Formula & Symmetry & Case & Functional & Remark & Calculated band gap [eV] & lab value \\
\hline
half-Heusler ZrNiSn & F4̄3m & geometry optimized with r2SCAN & r2SCANh & - & 0.88 & band gap = 0.5 eV (half-Heusler, single crystal, angle-resolved photoemission spectroscopy) \\
Cs₂CdGe₃Se₈ & P2₁2₁2₁ & - & B3LYP & it relaxed far from the starting structure & 2.84 & band gap = 2.49 eV (orthorhombic) \\